DFT results

Formula; Space group; Case; Functional; Result; measured
HfZrV2O8 (hafnium zirconium vanadium oxide); C222, #21; -; PBEsol; largest atomic spin magnetic moment 0.989 μB; -
Mn2 Se1 Te1; R3m, #160; ferromagnetic (10-10) sheets with alternating magnetization; PBEsol; "largest atomic spin magnetic moment 3.885 μB; ΔE vs. FM start -268.9 meV per Mn atom"; -
Ba4CoFe8O17 (barium cobalt iron oxide); C2, #5; -; PBE+U; largest atomic spin magnetic moment 4.280 μB; -
Fe2 O6 Se1; P321, #150; -; r2SCAN; largest atomic spin magnetic moment 4.090 μB; -
Li2CuO2 (dilithium cuprate); Immm, #71; -; r2SCAN; largest atomic spin magnetic moment 0.641 μB; ordered moment 0.963 μB (orthorhombic Immm, single crystal, for Cu, 2 K, single-crystal neutron diffraction)
GdIr2P2 (gadolinium iridium phosphide); P3221, #154; -; PBE+U; largest atomic spin magnetic moment 6.920 μB; -
Mg2V3FeO8 (magnesium vanadium iron oxide); C2/m, #12; -; PBE+U; largest atomic spin magnetic moment 4.280 μB; -
super-tetragonal bismuth iron oxide; -; +1.6% biaxial (001) strain at constant perpendicular cell length; mBJ; largest atomic spin magnetic moment 3.995 μB; BiFeO3 (R3c): ordered moment 3.9 μB (for Fe, give or take 0.2, including the spin that spreads onto neighbouring oxygen, at 5 K, by inelastic neutron scattering, on a single crystal)